Task: estimate the r2SCAN meta-GGA result for TaV2N3 (P63mc).
Answer: ρ_calc 7.912 g/cm³, avg. NN distance rNN 1.884 Å, lattice constant a 3.055 Å, c 16.87 Å and mean distance d_avg of the 4 nearest atoms from the V site 1.909 Å

Q: What does DFT (PBEsol) give for Al2WO6 (P-31m) (at 2.5 GPa)?
A: The minimum optical phonon frequency ω_min at the Γ point (imaginary modes negative) is 261.4 1/cm, the orientation-averaged phonon thermal conductivity at 300 K is 25.37 W/(m·K), the lattice contribution to the thermal conductivity normal to the c axis at 300 K is 23.92 W/(m·K), the lattice contribution to the c-axis thermal conductivity at 300 K is 28.26 W/(m·K) and the average κL at 300 K (isotopically pure) is 25.66 W/(m·K).

Task: estimate the PET-MAD-S 1.6+D3(BJ) (machine-learned potential) result for tetragonal zirconium(IV) oxide (+2% uniaxial strain along [001]).
Answer: E(ε) − E(0) 3.864 meV per atom and σ (uniaxial, tension positive) 5.370 GPa

Task: estimate the vdW-DF2 result for Sc3VO4Br4 (Fmm2).
Answer: net magnetization 0.17 μB/atom

Q: What does r²SCAN+D3(BJ) give for SnO2 (tin(IV) oxide) (Ibam) (at 6 GPa) (remark: without LO-TO splitting)?
A: The top zone-centre optical mode is 698 1/cm.
As measured, SnO2 (P42/mnm) at ambient pressure has a highest zone-centre phonon of 781 cm⁻¹ (Raman).

Task: estimate the TPSS result for Ta4Al2CN (P-3m1).
Answer: cell volume per atom 14.1 Å^3/atom

Q: What does DFT (PBEsol) give for Nb3VNi8 (Immm) (remark: doubtful: it relaxed to a cell whose proportions differ from the given one's by over 8%)?
A: The K0 is 224 GPa.

Task: estimate the DFT (PBEsol) result for NaAlO2 (sodium aluminum dioxide) (P63/mmc) (on the lattice of AgAlO2).
Answer: avg. NN distance rNN 1.964 Å and mean distance d_avg of the 2 nearest atoms from the Na site 2.070 Å